Simulation summary

Within PBE, ErPdSb [F-43m] (remark: 4f levels left out) is found to have a theoretical band gap of 0.21 eV. Experimentally, ErPdSb (F-43m) has a band gap of 0.28 eV (polycrystal, Arrhenius slope of high-temperature resistivity).